r2SCAN+U+rVV10 run on CsPbCo2Br8 (R-3) finished: mean Bader charge (Cs) = 0.87 e, mean Bader charge (Pb) = 1.28 e, mean Bader charge (Co) = 1.08 e, mean Bader charge (Br) = -0.54 e
r2SCAN+rVV10 run on Cs2TlInCl6 (Fm-3m) finished: band centre from the valence band top (filled shells, In 5s) = -7.10 eV, electrons per atom (filled shells, In 5p) = 1.5, electrons per atom (filled shells, Cl 3p) = 5.5, band centre from the valence band top (filled shells, Cl 3p) = -2.21 eV
r2SCAN+U+rVV10 shifted to the HSE06 gap run on Br6 Ca1 K1 Ti1 (C2/c, #15) finished: refractive index at 589 nm (at 25° from c) = 1.83, refractive index at 589 nm (at 25° from a) = 1.85, refractive index at 589 nm (along b) = 1.87
r2SCAN+rVV10 run on InSb-IV (Cmcm) finished: volume = 28 Å³ per atom; vs measured: InSb (F-43m): volume 33.85 Å³/atom (diffraction)
r²SCAN run on Ag2Mo2O5(SeO3)2 (C2/c) finished: bulk over shear modulus = 2.81, longitudinal sound speed = 3.80 km/s, transverse sound speed = 1.87 km/s, mean sound speed = 2.10 km/s, Debye temperature = 261 K, minimum lattice thermal conductivity = 0.73 W/(m K)
r²SCAN run on Pt1 Sc6 Se5 (C2/m, #12) finished: mean Bader charge (Pt) = -2.58 e, mean Bader charge (Sc) = 1.64 e, mean Bader charge (Se) = -1.45 e
r²SCAN run on Ag1 Sn2 Sr2 (C2/m, #12) finished: shear modulus = 26.9 GPa, Young's modulus = 66.2 GPa, Poisson ratio = 0.23, density = 5.69 g/cm³, hydrostatic bulk modulus = 40.2 GPa, universal anisotropy index = 0.12
r²SCAN run on Br1 Cl3 Na4 (Pm-3m, #221) finished: volume = 23 Å³ per atom
r²SCAN run on Cr2 Ta1 W1 (Fm-3m, #225) finished: reflectance (450 nm) = 59 %, reflectance (550 nm) = 56 %, reflectance (633 nm) = 55 %, reflectance (650 nm) = 54 %
r2SCAN+rVV10 shifted to the HSE06 gap run on C14H8Cl4N2OS (P-1, #2) finished: refractive index at long wavelengths = 1.85, electronic permittivity = 3.42, refractive index at 589 nm = 1.91, birefringence at long wavelengths = 0.289, birefringence at 589 nm = 0.317, Abbe number = 20
r²SCAN run on Mg3In2 (R-3m) finished: states at the Fermi level = 0.37 per eV per atom
r²SCAN run on Cu3 Hf3 Ni2 (P-62m, #189) finished: quadrupole coupling size (Ni) = 23.6 MHz, highest NQR line (Ni) = 11.8 MHz, field gradient Vzz (Cu) = 5.12 ×10²¹ V/m², field gradient's asymmetry (Cu) = 0.23, quadrupole coupling size (Cu) = 27.2 MHz, highest NQR line (Cu) = 13.7 MHz